Calculated properties

- LiSbS3 (space group R3c): DFT-PBE directionally averaged hole effective mass (harmonic mean) 0.817 m_0
- WC-type tantalum nitride, +3.6% uniaxial deformation along [0001], cell otherwise fixed: DFT-r2SCAN lowest optical phonon frequency at Γ (imaginary shown as negative) 473.1 cm^-1
- Ga4PAs2Sb (space group Cm): DFT-PBEsol ΔH_f -0.25 eV per atom
- thallium(I) chloride (space group Fm-3m), +0.75% [110]/[001] shear strain: DFT-PBE (remark: without LO-TO splitting) highest-frequency Γ mode without LO–TO splitting 61 cm^-1; vs lab value: unstrained TlCl (Pm-3m): zone-centre TO phonon 62.8 cm⁻¹ (infrared absorption maximum)
- SiO2 (space group P6222), +2.4% biaxial strain in the (0001) plane, other dimensions held: HSE06@PBE theoretical minimum direct band gap 7.499 eV; vs lab value: unstrained SiO2 (P42/mnm): optical gap 8.75 eV (single crystal, 290 K, optical absorption threshold)
- Mn3Fe3GaSi (space group R3m), under uniaxial strain of +1% in the [0001] direction: DFT-PBE (remark: doubtful) unit-cell parameter a 4.018 Å, lattice parameter c 20.07 Å, density ρ 7.636 g/cm³, average nearest-neighbor distance ⟨d_NN⟩ 2.425 Å, smallest first-neighbour distance of iron 2.389 Å, longest center-to-vertex distance in the Fe coordination polyhedron 2.887 Å
- wurtzite zinc oxide (space group P63mc): GW (G₀W₀@PBE) theoretical band gap E_g 1.59 eV; vs lab value: band gap 3.37 eV (wurtzite, bulk)
- chromium trioxide (space group Ama2), (010) biaxial strain, ε = +0.8%: PET-MAD-S 1.6+D3(BJ) (machine-learned potential) average volume per atom 14.0 Å^3/atom; vs lab value: unstrained CrO3 (Ama2): volume 14.71 Å³/atom (diffraction)
- BaAl2TiO6 (space group P4/mmm), using the BaAl2HfO6 cell parameters: DFT-PBE average nearest-neighbor distance ⟨d_NN⟩ 2.008 Å, mean Ti-site bond distance (CN = 12) 2.528 Å
- δ-tungsten mononitride (space group P-6m2): DFT-PBEsol average volume per atom 10.1 Å^3/atom; vs lab value: volume 10.23 Å³/atom (diffraction)
- Ge3C (space group P-6m2): DFT-r2SCAN (remark: doubtful) D(E) averaged from about 0.2 eV below to about 0.2 eV above E_F 0.104 states/eV per atom
- GeSi2N4 (space group Cc): PBEsol+D3(BJ) conduction-band effective mass 0.60 m_0
- AuAgPb3 (space group C2): DFT-r2SCAN density ρ 11.72 g/cm³, average nearest-neighbor distance ⟨d_NN⟩ 2.928 Å, unit-cell parameter a 11.33 Å, unit-cell parameter b 6.790 Å, lattice parameter c 6.956 Å, β (conventional cell) 101.1 degrees
- TaNbC2 (space group P4/mmm), under uniaxial strain of +0.75% in the [110] direction: PET-OMat-S (machine-learned potential) strain energy per atom 1.086 meV per atom, longitudinal stress in uniaxial tension (+) or compression (−) 4.032 GPa
- W4S4Se3Te (space group Pm): rev-vdW-DF2 directionally averaged hole effective mass (harmonic mean) 0.884 m_0
- 4H-silicon carbide (space group P63mc), (0001) biaxial strain, ε = +2.4%: Tersoff (force field) strain energy per atom 20.98 meV per atom, average in-plane stress (tensile positive) 12.93 GPa
- NiAs-type vanadium monosulfide (space group P63/mmc): DFT-PBEsol average volume per atom 12.8 Å^3/atom; vs lab value: volume 14.21 Å³/atom (diffraction)
- Mg2ZnO3 (space group C2/m): PET-MAD-S 1.6+D3(BJ) (machine-learned potential) average volume per atom 9.3 Å^3/atom
- B1 lead(II) sulfide: DFT-PBEsol directionally averaged hole effective mass (harmonic mean) 0.124 m_0; vs lab value: hole mass 0.1 m_e (halite, density-of-states)
- scandium tantalate (space group P-4m2): PBEsol0 theoretical minimum direct band gap 5.041 eV
- antifluorite dicalcium stannide: DFT (LDA) Poisson's ratio (Voigt–Reuss–Hill average) 0.236, isotropic aggregate V_P 4.476 km s⁻¹, transverse elastic wave velocity in the polycrystal 2.632 km s⁻¹, elastic-constant Debye temperature T_D 268.7 K
- ZrTi3O8 (space group Pmmm): PET-OMat-S+D3(BJ) (machine-learned potential) average volume per atom 11.1 Å^3/atom
- Hf5Zr2C7 (space group I4/mmm), -3% biaxial strain parallel to (001), zero out-of-plane strain: DFT-PBEsol D(E) averaged from about 0.4 eV below to about 0.4 eV above E_F 0.147 states/eV per atom, strain energy per atom 49.34 meV per atom, average in-plane stress (tensile positive) -22.96 GPa
- Sb2Te3 (space group R-3m): r²SCAN+D4 lowest optical phonon frequency at Γ (imaginary shown as negative) 47.12 cm^-1
- ZrMn2 Laves phase, +1.5% uniaxial deformation along [11-20], cell otherwise fixed: DFT-PBEsol D(E) averaged from about 0.4 eV below to about 0.4 eV above E_F 1.295 states/eV per atom, degree of spin polarisation around E_F 14.05 %, highest spin moment of any atom 0.908 Bohr magnetons, strain energy per atom 2.183 meV per atom, longitudinal stress in uniaxial tension (+) or compression (−) 3.558 GPa
- TaWCSi (space group R3m), using the TaNbCSi cell parameters: DFT-PBE average nearest-neighbor distance ⟨d_NN⟩ 2.303 Å, mean W-site bond distance (CN = 3) 2.132 Å
- CrCTe (space group Pmn21), -1% biaxial strain in the (010) plane: DFT (LDA) theoretical band gap E_g 0.00 eV
- beta-silicon nitride, under uniaxial strain of +2% in the [1-100] direction: GFN1-xTB (tight binding) average volume per atom 11.4 Å^3/atom; vs lab value: unstrained Si3N4 (P63/m): volume 10.40 Å³/atom (295 K, diffraction)
- ZrTi6PtSi8 (space group Pm), under uniaxial strain of +0.75% in the [001] direction: DFT-r2SCAN D(E) averaged from about 0.4 eV below to about 0.4 eV above E_F 0.478 states/eV per atom, strain energy per atom 0.184 meV per atom, longitudinal stress in uniaxial tension (+) or compression (−) 0.631 GPa
- FeCu3 (space group P4/mmm): DFT-PBE total magnetic moment per atom 0.67 μB/atom
- SnGeSi6 (space group Pm), +1.5% uniaxial deformation along [010], cell otherwise fixed: rSCAN theoretical minimum direct band gap 0.563 eV
- MgZnO2 (space group Cm), +2.4% uniaxial strain along [010]: DFT-PBEsol average volume per atom 11.9 Å^3/atom